Relaxed structures from a DFT study of vanadium (V, which isn't a vacancy) on Dy's site in Dy2O3 (Ia-3)

They can include metastable forms and reference structures, such as a clean host or a free molecule. Learned potentials proposed many of the starting structures, and made any amorphous part.

A periodic cell (Dy31O48V, charge -1, net moment 3 μB), relaxed in HSE06 with forces of up to 0.16 eV/Å left:
80
Lattice="0 0 -10.5989 0 10.5989 0 10.5989 0 0" pbc="T T T"
Dy 0.051 0.016 -10.557
Dy 5.256 0.022 -10.557
Dy 2.649 2.987 -10.593
Dy 5.29 5.304 -10.593
Dy 7.945 7.622 -10.591
Dy 2.662 8.336 -10.549
O 3.783 1.396 -9.602
O 6.789 3.928 -9.562
O 1.505 6.676 -9.556
O 9.117 9.239 -9.556
O 9.553 1.505 -9.224
O 1.032 3.811 -9.231
O 6.335 6.806 -9.224
O 4.261 9.141 -9.193
O 6.679 1.047 -9.1
O 3.918 4.266 -9.1
O 9.229 6.357 -9.096
O 1.419 9.578 -9.071
Dy 5.253 2.608 -8.303
Dy 0.037 7.98 -8.296
Dy 8.292 0.001 -7.951
Dy 2.301 5.299 -7.951
Dy 7.599 5.297 -7.952
V 3.022 10.571 -7.93
Dy 0.04 2.616 -7.608
Dy 5.263 7.986 -7.603
O 1.418 1.02 -6.826
O 9.23 4.241 -6.806
O 3.918 6.341 -6.804
O 6.678 9.551 -6.802
O 4.263 1.452 -6.703
O 6.332 3.793 -6.679
O 1.032 6.791 -6.671
O 9.552 9.094 -6.678
O 9.118 1.361 -6.345
O 1.505 3.923 -6.346
O 6.791 6.67 -6.342
O 3.764 9.223 -6.33
Dy 2.663 2.265 -5.355
Dy 7.943 2.977 -5.315
Dy 5.29 5.294 -5.311
Dy 10.597 5.29 -5.303
Dy 2.647 7.616 -5.312
Dy 7.945 8.294 -5.3
Dy 0.049 10.584 -5.345
Dy 5.264 10.582 -5.341
O 6.788 1.365 -4.264
O 3.795 3.92 -4.268
O 9.099 6.669 -4.255
O 1.495 9.217 -4.236
O 1.046 1.49 -3.947
O 9.541 3.797 -3.936
O 4.252 6.797 -3.929
O 6.342 9.095 -3.929
O 3.923 1.034 -3.813
O 6.666 4.252 -3.808
O 1.359 6.342 -3.799
O 9.234 9.557 -3.813
Dy 5.291 2.64 -3.001
Dy 10.595 7.957 -2.981
Dy 2.988 5.301 -2.653
Dy 8.282 5.299 -2.652
Dy 7.606 10.598 -2.65
Dy 2.305 0.002 -2.649
Dy 10.596 2.643 -2.323
Dy 5.292 7.959 -2.301
O 9.235 1.04 -1.49
O 1.357 4.263 -1.51
O 6.667 6.346 -1.496
O 3.923 9.563 -1.49
O 6.344 1.503 -1.376
O 4.251 3.809 -1.38
O 9.541 6.801 -1.369
O 1.045 9.108 -1.356
O 1.492 1.386 -1.067
O 9.099 3.93 -1.049
O 3.794 6.681 -1.037
O 6.789 9.233 -1.041
Dy 7.945 2.305 -0.002
Dy 10.596 5.309 0

A periodic cell (Dy31O48V, charge -2, net moment 2 μB), relaxed in HSE06 with forces of up to 0.10 eV/Å left:
80
Lattice="0 0 -10.5989 0 10.5989 0 10.5989 0 0" pbc="T T T"
Dy 0.018 0.03 -10.592
Dy 5.289 5.325 -10.592
Dy 10.59 5.319 -10.586
Dy 7.969 7.626 -10.575
Dy 2.657 8.332 -10.563
Dy 5.263 0.006 -10.527
O 3.922 1.513 -9.761
O 6.793 3.946 -9.569
O 1.506 6.692 -9.556
O 9.132 9.246 -9.553
O 9.547 1.515 -9.234
O 1.032 3.805 -9.241
O 6.342 6.828 -9.224
O 6.69 1.047 -9.085
O 3.916 4.296 -9.108
O 9.239 6.354 -9.088
O 4.18 9.132 -9.143
O 1.404 9.661 -9.137
Dy 5.242 2.611 -8.312
Dy 0.108 8.037 -8.224
Dy 2.281 5.287 -7.954
Dy 7.611 5.306 -7.948
Dy 8.296 10.595 -7.945
V 2.702 10.173 -7.711
Dy 0.042 2.602 -7.611
Dy 5.267 7.988 -7.594
O 1.456 1.014 -6.873
O 9.231 4.217 -6.815
O 3.894 6.355 -6.818
O 6.677 9.562 -6.801
O 6.354 3.82 -6.686
O 0.954 6.655 -6.688
O 9.47 9.063 -6.68
O 4.34 1.561 -6.615
O 9.151 1.339 -6.35
O 1.506 3.886 -6.342
O 6.779 6.673 -6.341
O 3.861 9.244 -6.276
Dy 2.545 7.671 -5.419
Dy 0.139 10.472 -5.413
Dy 5.304 0.032 -5.335
Dy 2.681 2.265 -5.345
Dy 7.944 2.963 -5.331
Dy 10.589 5.249 -5.291
Dy 5.267 5.306 -5.319
Dy 7.936 8.284 -5.287
O 3.786 3.928 -4.264
O 6.818 1.38 -4.24
O 9.088 6.646 -4.248
O 1.526 9.2 -4.143
O 1.055 1.465 -3.964
O 4.251 6.824 -3.952
O 9.512 3.77 -3.93
O 6.353 9.116 -3.919
O 3.942 1.041 -3.779
O 6.658 4.261 -3.818
O 1.348 6.346 -3.832
O 9.251 9.532 -3.815
Dy 5.3 2.651 -2.987
Dy 0 7.947 -2.976
Dy 2.989 5.34 -2.686
Dy 7.623 10.596 -2.651
Dy 2.316 0.011 -2.634
Dy 8.273 5.292 -2.648
Dy 0.003 2.64 -2.342
Dy 5.29 7.969 -2.317
O 9.231 1.06 -1.504
O 1.35 4.287 -1.542
O 6.668 6.356 -1.499
O 3.932 9.56 -1.471
O 6.354 1.496 -1.374
O 4.263 3.858 -1.403
O 9.541 6.795 -1.367
O 1.029 9.106 -1.344
O 1.486 1.405 -1.069
O 9.101 3.93 -1.048
O 3.793 6.697 -1.047
O 6.812 9.228 -1.042
Dy 7.936 2.312 0
Dy 2.661 3.019 -0.026

A periodic cell (Dy31O48V, charge -4, net moment 4 μB), relaxed in HSE06:
80
Lattice="0 0 -10.5989 0 10.5989 0 10.5989 0 0" pbc="T T T"
Dy 10.568 5.313 -10.596
Dy 7.979 7.623 -10.575
Dy 5.292 0.013 -10.52
Dy 5.179 5.448 -10.491
Dy 2.726 8.316 -10.438
O 3.981 1.547 -9.826
O 6.775 3.979 -9.561
O 1.392 6.715 -9.632
O 9.117 9.254 -9.563
O 9.551 1.533 -9.256
O 1.034 3.822 -9.258
O 6.426 6.863 -9.197
O 1.362 9.714 -9.213
O 6.716 1.071 -9.09
O 3.892 4.219 -9.087
O 9.229 6.325 -9.107
O 4.215 9.3 -9.069
Dy 5.255 2.623 -8.321
Dy 0.138 8.074 -8.221
Dy 2.317 5.386 -8.037
Dy 8.296 10.593 -7.952
Dy 7.622 5.316 -7.947
Dy 0.074 2.605 -7.628
Dy 5.159 7.918 -7.623
V 2.644 9.998 -7.632
O 1.452 1.027 -6.861
O 9.24 4.2 -6.821
O 6.675 9.559 -6.834
O 6.385 3.823 -6.684
O 3.866 6.268 -6.705
O 0.898 6.617 -6.715
O 9.453 9.063 -6.685
O 4.414 1.644 -6.57
O 9.158 1.337 -6.362
O 1.527 3.889 -6.353
O 6.756 6.663 -6.336
O 3.952 9.172 -6.129
Dy 5.323 0.034 -5.362
Dy 2.691 2.259 -5.361
Dy 2.51 7.663 -5.444
Dy 0.168 10.449 -5.436
Dy 7.951 2.952 -5.337
Dy 0.004 5.228 -5.309
Dy 5.268 5.287 -5.298
Dy 7.914 8.278 -5.313
O 9.068 6.633 -4.262
O 6.832 1.385 -4.227
O 3.787 3.907 -4.241
O 1.524 9.187 -4.125
O 1.068 1.449 -3.96
O 9.506 3.763 -3.934
O 4.287 6.794 -3.932
O 6.372 9.124 -3.922
O 3.953 1.03 -3.762
O 6.66 4.232 -3.801
O 1.333 6.332 -3.84
O 9.251 9.518 -3.821
Dy 5.29 2.652 -2.959
Dy 0.002 7.939 -2.975
Dy 2.988 5.345 -2.692
Dy 7.632 10.597 -2.662
Dy 8.244 5.297 -2.649
Dy 2.33 10.579 -2.616
Dy 0.007 2.634 -2.36
Dy 5.284 7.972 -2.33
O 1.339 4.275 -1.557
O 9.222 1.083 -1.53
O 6.645 6.373 -1.481
O 6.374 1.505 -1.376
O 4.251 3.891 -1.385
O 9.523 6.784 -1.388
O 1.031 9.084 -1.355
O 3.948 9.56 -1.433
O 1.485 1.399 -1.085
O 9.084 3.93 -1.077
O 3.756 6.73 -1.129
O 6.832 9.236 -1.053
Dy 0.01 0.009 -0.026
Dy 7.93 2.345 -0.003
Dy 2.663 3.012 -0.034

A periodic cell (Dy31O48V, charge -3, net moment 3 μB), relaxed in HSE06:
80
Lattice="0 0 -10.5989 0 10.5989 0 10.5989 0 0" pbc="T T T"
Dy 5.281 5.341 -10.588
Dy 10.586 5.323 -10.586
Dy 7.969 7.621 -10.567
Dy 5.265 0.003 -10.514
Dy 2.643 8.355 -10.543
O 3.951 1.534 -9.774
O 6.796 3.959 -9.574
O 1.498 6.689 -9.576
O 9.111 9.249 -9.562
O 9.54 1.523 -9.252
O 1.033 3.805 -9.247
O 6.34 6.829 -9.216
O 1.353 9.694 -9.227
O 6.695 1.059 -9.085
O 3.912 4.305 -9.115
O 9.23 6.335 -9.106
O 4.197 9.126 -9.136
Dy 5.253 2.631 -8.317
Dy 0.145 8.07 -8.209
Dy 2.27 5.294 -7.96
Dy 8.297 10.596 -7.951
Dy 7.617 5.318 -7.944
Dy 0.049 2.59 -7.619
Dy 5.252 7.99 -7.567
V 2.625 9.999 -7.639
O 1.448 1.038 -6.865
O 9.235 4.21 -6.816
O 3.889 6.323 -6.809
O 6.682 9.572 -6.81
O 6.378 3.841 -6.693
O 0.914 6.613 -6.705
O 9.447 9.06 -6.688
O 4.427 1.669 -6.557
O 9.148 1.337 -6.362
O 1.51 3.882 -6.345
O 6.774 6.676 -6.333
O 3.956 9.193 -6.15
Dy 2.514 7.68 -5.454
Dy 2.686 2.256 -5.359
Dy 0.171 10.444 -5.445
Dy 5.319 0.054 -5.342
Dy 7.946 2.96 -5.338
Dy 10.591 5.235 -5.292
Dy 5.259 5.301 -5.315
Dy 7.932 8.288 -5.287
O 3.778 3.927 -4.251
O 9.08 6.638 -4.254
O 6.836 1.39 -4.22
O 1.526 9.187 -4.125
O 1.063 1.457 -3.961
O 9.504 3.764 -3.931
O 4.278 6.801 -3.93
O 6.365 9.127 -3.912
O 3.947 1.041 -3.77
O 6.657 4.254 -3.815
O 1.343 6.335 -3.835
O 9.251 9.522 -3.814
Dy 5.296 2.651 -2.983
Dy -0.001 7.942 -2.982
Dy 8.265 5.293 -2.653
Dy 2.992 5.35 -2.687
Dy 7.625 10.595 -2.653
Dy 2.318 0.007 -2.638
Dy 0.009 2.641 -2.354
Dy 5.285 7.977 -2.32
O 9.217 1.087 -1.53
O 1.351 4.286 -1.544
O 6.665 6.359 -1.499
O 3.931 9.567 -1.459
O 6.349 1.495 -1.369
O 4.264 3.865 -1.4
O 9.534 6.794 -1.373
O 1.021 9.102 -1.366
O 1.483 1.406 -1.077
O 9.098 3.936 -1.057
O 3.79 6.709 -1.041
O 6.814 9.229 -1.037
Dy 10.592 0.023 -0.022
Dy 7.933 2.324 -0.009
Dy 2.66 3.015 -0.027

A periodic cell (Dy31O48V, charge -2, net moment 4 μB), relaxed in HSE06:
80
Lattice="0 0 -10.5989 0 10.5989 0 10.5989 0 0" pbc="T T T"
Dy 5.283 5.33 -10.59
Dy 7.95 7.617 -10.591
Dy 2.633 8.338 -10.567
Dy 5.251 0.003 -10.511
O 3.918 1.501 -9.72
O 6.799 3.957 -9.572
O 1.496 6.676 -9.572
O 9.092 9.241 -9.568
O 9.547 1.517 -9.247
O 1.034 3.805 -9.242
O 6.34 6.83 -9.221
O 1.313 9.621 -9.208
O 6.694 1.05 -9.083
O 3.914 4.301 -9.109
O 9.241 6.362 -9.102
O 4.16 9.116 -9.128
Dy 5.256 2.627 -8.311
Dy 0.065 8.006 -8.271
Dy 8.306 0.002 -7.956
Dy 2.285 5.297 -7.959
Dy 7.615 5.314 -7.949
V 2.673 10.032 -7.713
Dy 0.057 2.592 -7.619
Dy 5.27 7.991 -7.573
O 1.435 0.998 -6.835
O 9.248 4.224 -6.826
O 3.907 6.335 -6.811
O 6.699 9.567 -6.809
O 6.384 3.845 -6.694
O 0.976 6.702 -6.683
O 9.518 9.076 -6.681
O 4.427 1.672 -6.551
O 1.514 3.894 -6.351
O 9.139 1.352 -6.349
O 6.787 6.679 -6.336
O 3.932 9.202 -6.168
Dy 2.691 2.258 -5.358
Dy 2.602 7.637 -5.37
Dy 0.098 10.527 -5.378
Dy 5.321 0.053 -5.342
Dy 7.949 2.978 -5.329
Dy 0 5.261 -5.306
Dy 5.278 5.289 -5.319
Dy 7.943 8.297 -5.293
O 3.785 3.927 -4.253
O 9.092 6.653 -4.263
O 6.836 1.393 -4.221
O 1.51 9.203 -4.199
O 1.047 1.472 -3.953
O 9.526 3.787 -3.937
O 4.249 6.805 -3.943
O 6.364 9.115 -3.918
O 3.942 1.039 -3.776
O 6.66 4.259 -3.814
O 1.357 6.337 -3.822
O 9.243 9.546 -3.808
Dy 5.296 2.648 -2.984
Dy 10.597 7.945 -2.996
Dy 2.992 5.324 -2.669
Dy 8.273 5.299 -2.658
Dy 2.314 0.005 -2.649
Dy 7.606 -0.001 -2.644
Dy 0 2.647 -2.341
Dy 5.284 7.974 -2.32
O 9.212 1.078 -1.522
O 1.352 4.278 -1.532
O 6.66 6.356 -1.509
O 3.923 9.562 -1.466
O 6.333 1.489 -1.359
O 4.261 3.846 -1.389
O 9.541 6.798 -1.378
O 1.027 9.107 -1.388
O 1.485 1.395 -1.077
O 9.092 3.936 -1.056
O 3.79 6.699 -1.046
O 6.793 9.224 -1.036
Dy 10.593 0.024 -0.023
Dy 7.927 2.318 -0.006
Dy 2.662 2.998 -0.012
Dy 10.59 5.306 -0.001

A periodic cell (Dy31O48V, charge +2), relaxed in DD-RSH-CAM with forces of up to 0.13 eV/Å left:
80
Lattice="0 0 -10.5989 0 10.5989 0 10.5989 0 0" pbc="T T T"
Dy 7.929 2.324 -10.597
Dy 2.598 2.996 -10.593
Dy 5.308 5.27 -10.597
Dy 7.961 7.614 -10.597
Dy 5.314 10.54 -10.581
O 6.787 3.921 -9.538
O 1.496 6.723 -9.529
O 9.196 9.235 -9.542
O 4.281 9.068 -9.298
O 9.546 1.5 -9.23
O 1.033 3.838 -9.241
O 6.346 6.796 -9.23
O 6.632 1.046 -9.097
O 3.477 1.085 -9.136
O 3.916 4.164 -9.092
O 9.236 6.364 -9.084
O 1.617 9.709 -8.871
Dy 10.593 7.914 -8.259
Dy 5.295 2.627 -8.207
Dy 8.298 0 -7.951
Dy 2.321 5.3 -7.952
Dy 7.605 5.3 -7.952
V 2.774 0.002 -7.949
Dy 5.295 7.971 -7.696
Dy 10.591 2.686 -7.644
O 1.615 0.892 -7.029
O 9.235 4.236 -6.818
O 3.916 6.434 -6.811
O 3.479 9.513 -6.765
O 6.631 9.553 -6.806
O 6.345 3.802 -6.673
O 1.033 6.761 -6.662
O 9.546 9.098 -6.673
O 4.276 1.527 -6.608
O 9.196 1.364 -6.361
O 1.496 3.876 -6.375
O 6.788 6.678 -6.364
Dy 5.313 0.059 -5.322
Dy 2.713 2.332 -5.289
Dy 7.962 2.985 -5.306
Dy 5.309 5.33 -5.306
Dy 10.591 5.279 -5.294
Dy 2.598 7.604 -5.312
Dy 7.929 8.275 -5.304
Dy 10.587 10.546 -5.269
O 6.792 1.358 -4.291
O 3.809 3.938 -4.254
O 9.115 6.675 -4.251
O 1.526 9.225 -4.251
O 1.055 1.488 -3.992
O 4.233 6.832 -3.956
O 9.549 3.796 -3.932
O 6.337 9.112 -3.936
O 3.942 1.04 -3.798
O 6.673 4.255 -3.82
O 1.388 6.356 -3.829
O 9.248 9.564 -3.81
Dy 5.307 2.656 -2.984
Dy 0.003 7.943 -2.969
Dy 2.331 0.001 -2.652
Dy 7.597 0 -2.653
Dy 2.995 5.299 -2.652
Dy 8.282 5.3 -2.652
Dy 0.003 2.657 -2.335
Dy 5.307 7.942 -2.321
O 9.248 1.035 -1.493
O 1.388 4.243 -1.475
O 6.672 6.345 -1.484
O 3.942 9.559 -1.506
O 6.337 1.487 -1.369
O 9.549 6.803 -1.372
O 4.234 3.767 -1.349
O 1.056 9.111 -1.312
O 1.526 1.374 -1.053
O 9.115 3.923 -1.053
O 3.808 6.662 -1.051
O 6.792 9.242 -1.014
Dy 10.588 0.052 -0.035
Dy 10.591 5.32 -0.01
Dy 2.714 8.268 -0.014

A periodic cell (Dy31O48V, charge +1, net moment 1 μB), relaxed in DD-RSH-CAM:
80
Lattice="0 0 -10.5989 0 10.5989 0 10.5989 0 0" pbc="T T T"
Dy 0.045 0.047 -10.57
Dy 2.611 2.979 -10.578
Dy 5.299 5.281 -10.598
Dy 7.961 7.624 -10.591
Dy 2.688 8.32 -10.565
Dy 5.289 10.587 -10.576
O 6.786 3.926 -9.543
O 1.506 6.707 -9.54
O 9.174 9.245 -9.549
O 3.515 1.175 -9.256
O 9.543 1.506 -9.221
O 1.034 3.825 -9.234
O 6.327 6.815 -9.23
O 4.243 9.187 -9.197
O 6.641 1.053 -9.1
O 3.918 4.193 -9.094
O 9.235 6.379 -9.084
O 1.571 9.684 -8.943
Dy 0.041 7.972 -8.278
Dy 5.279 2.622 -8.238
V 2.934 0.001 -7.951
Dy 8.294 0 -7.951
Dy 2.311 5.3 -7.952
Dy 7.613 5.299 -7.952
Dy 5.278 7.977 -7.665
Dy 0.04 2.627 -7.625
O 1.571 0.917 -6.96
O 9.235 4.221 -6.818
O 3.918 6.405 -6.809
O 6.641 9.545 -6.804
O 4.241 1.411 -6.707
O 6.326 3.784 -6.672
O 1.033 6.774 -6.669
O 9.543 9.093 -6.683
O 3.514 9.424 -6.647
O 9.174 1.354 -6.353
O 1.506 3.893 -6.363
O 6.787 6.673 -6.36
Dy 5.29 0.012 -5.327
Dy 2.687 2.279 -5.337
Dy 7.961 2.975 -5.313
Dy 5.3 5.319 -5.304
Dy 10.593 5.279 -5.303
Dy 2.61 7.62 -5.325
Dy 7.943 8.281 -5.303
Dy 0.045 10.552 -5.333
O 6.776 1.35 -4.293
O 3.803 3.922 -4.268
O 9.112 6.672 -4.252
O 1.521 9.217 -4.234
O 1.055 1.488 -3.987
O 9.544 3.794 -3.933
O 4.236 6.828 -3.95
O 6.336 9.103 -3.931
O 3.933 1.03 -3.822
O 6.67 4.249 -3.817
O 1.38 6.352 -3.826
O 9.251 9.566 -3.825
Dy 5.295 2.65 -2.999
Dy 0.002 7.952 -2.974
Dy 2.318 0.001 -2.652
Dy 7.611 -0.001 -2.652
Dy 2.987 5.299 -2.652
Dy 8.283 5.3 -2.652
Dy 0.003 2.647 -2.33
Dy 5.295 7.949 -2.306
O 9.25 1.034 -1.48
O 1.379 4.247 -1.477
O 6.67 6.35 -1.486
O 3.932 9.569 -1.483
O 6.337 1.497 -1.373
O 4.236 3.772 -1.354
O 9.545 6.804 -1.371
O 1.055 9.111 -1.317
O 1.52 1.382 -1.069
O 9.112 3.927 -1.052
O 3.802 6.677 -1.037
O 6.775 9.249 -1.011
Dy 7.943 2.318 0
Dy 10.592 5.32 0

A periodic cell (Dy31O48V, net moment 2 μB), relaxed in DD-RSH-CAM with forces of up to 0.11 eV/Å left:
80
Lattice="0 0 -10.5989 0 10.5989 0 10.5989 0 0" pbc="T T T"
Dy 0.052 0.034 -10.559
Dy 5.261 0.015 -10.558
Dy 2.637 2.97 -10.574
Dy 7.952 7.627 -10.587
Dy 2.673 8.332 -10.556
O 6.786 3.926 -9.55
O 9.153 9.243 -9.553
O 1.506 6.695 -9.546
O 3.659 1.28 -9.406
O 9.549 1.505 -9.22
O 1.039 3.813 -9.231
O 6.325 6.813 -9.231
O 4.22 9.194 -9.172
O 6.663 1.053 -9.102
O 3.922 4.231 -9.098
O 9.232 6.369 -9.09
O 1.506 9.645 -8.994
Dy 5.265 2.612 -8.268
Dy 0.042 7.979 -8.288
V 2.982 -0.001 -7.952
Dy 2.307 5.298 -7.951
Dy 7.605 5.301 -7.951
Dy 8.291 10.598 -7.952
Dy 0.043 2.619 -7.615
Dy 5.267 7.988 -7.634
O 1.505 0.954 -6.907
O 9.231 4.229 -6.813
O 3.922 6.369 -6.807
O 6.662 9.547 -6.801
O 4.221 1.404 -6.73
O 6.326 3.785 -6.672
O 1.04 6.787 -6.672
O 9.55 9.095 -6.683
O 3.656 9.319 -6.499
O 9.152 1.356 -6.351
O 1.505 3.905 -6.356
O 6.785 6.673 -6.351
Dy 2.673 2.267 -5.349
Dy 7.952 2.972 -5.314
Dy -0.001 5.288 -5.305
Dy 5.294 5.308 -5.306
Dy 2.638 7.63 -5.327
Dy 7.946 8.289 -5.304
Dy 0.051 10.567 -5.342
Dy 5.26 10.582 -5.344
O 6.775 1.355 -4.283
O 3.799 3.917 -4.267
O 9.107 6.672 -4.252
O 1.507 9.217 -4.232
O 1.05 1.489 -3.972
O 9.544 3.797 -3.935
O 4.244 6.817 -3.94
O 6.335 9.098 -3.932
O 3.924 1.031 -3.822
O 6.67 4.249 -3.813
O 1.372 6.348 -3.815
O 9.241 9.561 -3.82
Dy 5.294 2.643 -3.006
Dy 0.003 7.953 -2.978
Dy 2.309 0 -2.652
Dy 7.604 0.001 -2.652
Dy 2.985 5.3 -2.652
Dy 8.286 5.298 -2.652
Dy 0.001 2.646 -2.326
Dy 5.292 7.957 -2.298
O 9.242 1.037 -1.483
O 1.371 4.25 -1.491
O 6.671 6.352 -1.492
O 3.924 9.569 -1.481
O 6.333 1.5 -1.371
O 4.243 3.781 -1.365
O 9.542 6.803 -1.369
O 1.049 9.111 -1.332
O 1.508 1.383 -1.073
O 9.108 3.927 -1.05
O 3.799 6.681 -1.036
O 6.777 9.244 -1.023
Dy 7.945 2.31 -0.002
Dy 0.001 5.313 -0.001
Dy 5.296 5.29 0

A periodic cell (Dy31O48V, charge -1, net moment 3 μB), relaxed in DD-RSH-CAM with forces of up to 0.12 eV/Å left:
80
Lattice="0 0 -10.5989 0 10.5989 0 10.5989 0 0" pbc="T T T"
Dy 0.052 0.021 -10.554
Dy 5.26 0.021 -10.562
Dy 2.647 2.984 -10.59
Dy 5.292 5.302 -10.595
Dy 7.944 7.621 -10.589
Dy 2.666 8.335 -10.546
O 3.782 1.394 -9.591
O 6.79 3.928 -9.559
O 1.501 6.677 -9.556
O 9.122 9.236 -9.555
O 9.549 1.503 -9.221
O 1.035 3.812 -9.231
O 6.335 6.804 -9.224
O 4.26 9.152 -9.194
O 6.679 1.049 -9.102
O 3.918 4.263 -9.1
O 9.23 6.36 -9.099
O 1.42 9.574 -9.07
Dy 5.258 2.609 -8.299
Dy 0.039 7.98 -8.289
Dy 2.3 5.301 -7.952
Dy 7.602 5.299 -7.952
Dy 8.291 10.598 -7.95
V 3.017 10.587 -7.942
Dy 0.038 2.618 -7.611
Dy 5.258 7.988 -7.608
O 1.419 1.022 -6.828
O 9.229 4.239 -6.805
O 3.918 6.341 -6.8
O 6.676 9.549 -6.798
O 4.262 1.449 -6.707
O 6.335 3.798 -6.679
O 1.034 6.786 -6.67
O 9.549 9.094 -6.678
O 9.122 1.36 -6.346
O 1.504 3.921 -6.347
O 6.788 6.671 -6.346
O 3.758 9.224 -6.339
Dy 2.665 2.26 -5.354
Dy 7.943 2.978 -5.316
Dy 5.292 5.297 -5.308
Dy 10.596 5.291 -5.302
Dy 2.644 7.621 -5.316
Dy 7.947 8.291 -5.301
Dy 0.053 10.577 -5.346
Dy 5.258 10.581 -5.34
O 6.787 1.366 -4.265
O 3.797 3.919 -4.267
O 9.1 6.669 -4.251
O 1.496 9.215 -4.23
O 1.045 1.489 -3.947
O 9.539 3.796 -3.934
O 4.248 6.798 -3.93
O 6.343 9.095 -3.929
O 3.923 1.037 -3.811
O 6.668 4.25 -3.809
O 1.361 6.342 -3.8
O 9.232 9.556 -3.814
Dy 5.293 2.641 -3.002
Dy 10.597 7.957 -2.983
Dy 2.305 0.001 -2.651
Dy 7.602 0 -2.651
Dy 2.989 5.3 -2.653
Dy 8.282 5.299 -2.652
Dy 10.596 2.641 -2.319
Dy 5.29 7.959 -2.301
O 9.232 1.04 -1.49
O 1.359 4.26 -1.509
O 6.668 6.349 -1.496
O 3.921 9.562 -1.489
O 6.346 1.505 -1.377
O 4.25 3.807 -1.379
O 9.54 6.801 -1.371
O 1.046 9.11 -1.353
O 1.494 1.385 -1.071
O 9.099 3.929 -1.052
O 3.797 6.681 -1.039
O 6.789 9.23 -1.044
Dy 7.947 2.305 -0.002
Dy 10.596 5.306 -0.001

A periodic cell (Dy31O48V, charge -3, net moment 3 μB), relaxed in DD-RSH-CAM with forces of up to 0.17 eV/Å left:
80
Lattice="0 0 -10.5989 0 10.5989 0 10.5989 0 0" pbc="T T T"
Dy 5.282 5.339 -10.586
Dy 10.587 5.322 -10.585
Dy 7.97 7.62 -10.566
Dy 2.642 8.347 -10.554
Dy 5.266 0.002 -10.52
O 3.951 1.531 -9.769
O 6.793 3.955 -9.57
O 1.496 6.688 -9.574
O 9.11 9.249 -9.561
O 9.54 1.519 -9.248
O 1.036 3.805 -9.245
O 6.343 6.824 -9.214
O 4.202 9.117 -9.15
O 1.356 9.681 -9.24
O 6.693 1.059 -9.088
O 3.912 4.3 -9.115
O 9.224 6.329 -9.111
Dy 5.254 2.63 -8.312
Dy 0.136 8.062 -8.208
Dy 2.272 5.294 -7.958
Dy 8.292 10.595 -7.952
Dy 7.617 5.315 -7.943
V 2.645 10.048 -7.682
Dy 0.049 2.593 -7.615
Dy 5.252 7.991 -7.569
O 1.451 1.052 -6.844
O 9.231 4.207 -6.811
O 3.888 6.33 -6.805
O 6.679 9.571 -6.806
O 6.378 3.841 -6.692
O 0.914 6.603 -6.706
O 9.438 9.064 -6.691
O 4.42 1.661 -6.557
O 9.145 1.339 -6.368
O 1.509 3.884 -6.344
O 6.771 6.677 -6.337
O 3.948 9.21 -6.169
Dy 2.515 7.681 -5.451
Dy 2.685 2.264 -5.351
Dy 0.162 10.449 -5.44
Dy 5.318 0.05 -5.335
Dy 7.946 2.958 -5.335
Dy 10.591 5.236 -5.292
Dy 5.26 5.303 -5.314
Dy 7.931 8.286 -5.29
O 9.082 6.639 -4.251
O 6.832 1.39 -4.217
O 3.785 3.928 -4.246
O 1.525 9.19 -4.125
O 1.067 1.46 -3.954
O 9.502 3.767 -3.928
O 4.283 6.796 -3.924
O 6.369 9.128 -3.909
O 3.946 1.047 -3.769
O 6.659 4.253 -3.817
O 1.344 6.337 -3.836
O 9.248 9.517 -3.816
Dy 5.298 2.652 -2.981
Dy 0 7.941 -2.982
Dy 8.265 5.293 -2.651
Dy 2.992 5.35 -2.687
Dy 7.628 10.596 -2.653
Dy 2.317 0.007 -2.64
Dy 0.006 2.64 -2.352
Dy 5.287 7.976 -2.319
O 9.217 1.087 -1.525
O 1.354 4.282 -1.54
O 6.667 6.36 -1.494
O 3.931 9.564 -1.462
O 6.354 1.493 -1.37
O 4.261 3.865 -1.399
O 9.533 6.791 -1.373
O 1.023 9.105 -1.371
O 1.481 1.407 -1.078
O 9.099 3.934 -1.057
O 3.796 6.705 -1.045
O 6.814 9.228 -1.041
Dy 10.592 0.021 -0.021
Dy 7.934 2.323 -0.005
Dy 2.659 3.012 -0.026
